Calculated properties

Task: estimate the DFT-r2SCAN result for Sr3Ca4Au4 (Immm).
Answer: volume per atom 30.8 Å³ per atom

Q: What does r2SCAN+rVV10 give for C9H10BF4NO2 (#2)?
A: The volume per atom is 9.3 Å³ per atom.

Task: estimate the r2SCAN+rVV10 result for K2LaNpTe4 (#10).
Answer: volume per atom 37.6 Å³ per atom

Q: What does r2SCAN+rVV10 give for C14H12O6S3 (#15)?
A: The volume per atom is 10.4 Å³ per atom.

Q: What does DFT-r2SCAN give for La3BiO4Cl4 (Amm2)?
A: The volume per atom is 19.5 Å³ per atom.

Task: estimate the r2SCAN+rVV10 result for BiSb2Sr2 (#71).
Answer: volume per atom 33.2 Å³ per atom

Task: estimate the DFT-r2SCAN result for MoNi4Ti5 (#123).
Answer: volume per atom 13.9 Å³ per atom

Task: estimate the DFT-r2SCAN result for Ag2ZrIn (P4mm).
Answer: volume per atom 19.7 Å³ per atom

Task: estimate the DFT-r2SCAN result for 12H-Ba6Cr2Na2O17Ru2.
Answer: volume per atom 15.1 Å³ per atom
As measured, it has a volume of 15.05 Å³/atom (diffraction).

Task: estimate the DFT-r2SCAN result for Ga2NTa4 (#55).
Answer: volume per atom 15.4 Å³ per atom

Task: estimate the DFT-r2SCAN result for AgNi2Sn4 (#166).
Answer: volume per atom 19.8 Å³ per atom

Q: What does DFT-r2SCAN give for Li5NAt2 (Immm)?
A: The volume per atom is 21.8 Å³ per atom.

Q: What does DFT-r2SCAN give for BCFe6 (#26)?
A: The volume per atom is 9.7 Å³ per atom.

Task: estimate the r2SCAN+U result for BaF8Np2 (#12).
Answer: volume per atom 15.7 Å³ per atom

Q: What does DFT-r2SCAN give for Ba4N12Te (#148)?
A: The volume per atom is 19.9 Å³ per atom.

Task: estimate the DFT-r2SCAN result for Sr2Rh3AuSn4 (P-4m2).
Answer: volume per atom 22.9 Å³ per atom